Simulation summary

compound, space group, system, method, result, lab value
Cu2CdSnSe3Te, "Cm, monoclinic", -0.5% isotropic strain within the (010) plane, HSE06, "computed minimum direct band gap 0.697 eV; strain energy per atom 0.500 meV atom⁻¹; average in-plane normal stress (+ tensile, − compressive) -0.527 GPa", -
CsMgAgSe2, Cmme, -, PBEsol, computed minimum direct band gap 2.163 eV, -
ordered Ca0.25Sr0.75S, "P4/mmm, tetragonal", -, GW (G0W0 from HSE06), computed minimum direct band gap 4.427 eV, -
B2NP, "I-42d, tetragonal", under 6 GPa pressure, GFN1-xTB (tight binding), computed minimum direct band gap 2.902 eV, -
diyttrium trisulfide (Y2S3), "R-3, rhombohedral", fixed Sc2S3 cell, HSE06, computed minimum direct band gap 3.223 eV, "unstrained Y2S3 (monoclinic, P21/m): band gap 2.58 eV"
yttrium oxyorthogermanate (Y2GeO5), "Cmc21, orthorhombic", +2% isotropic strain within the (001) plane, HSE06, computed minimum direct band gap 3.934 eV, -
NaZnSO4F, "C2/c, monoclinic", -, evGW@r2SCAN, computed minimum direct band gap 8.965 eV, -
ZnAlBiTe, "R3m, rhombohedral", -, PBEsol, computed minimum direct band gap 0.212 eV, -
MgHgS2, Pmn21, on the lattice of MgHgSe2, HSE06, computed minimum direct band gap 2.389 eV, -
Cu2SiS3, "Cmc21, orthorhombic", -2% axial strain in the [100] direction, HSE06, computed minimum direct band gap 2.665 eV; strain energy per atom 2.171 meV atom⁻¹; longitudinal stress in uniaxial tension (+) or compression (−) -1.954 GPa, unstrained Cu2SiS3 (Cc): band gap 2.56 eV (powder)
Ba2SrTe3, "P-3m1, trigonal", -, GW (G0W0 from PBE), computed minimum direct band gap 3.234 eV, -
In2Al3As2Sb3, R3m, -4.5% biaxial strain in the (0001) plane, HSE06, "computed minimum direct band gap 0.980 eV; strain energy per atom 49.42 meV atom⁻¹; average in-plane normal stress (+ tensile, − compressive) -6.416 GPa", -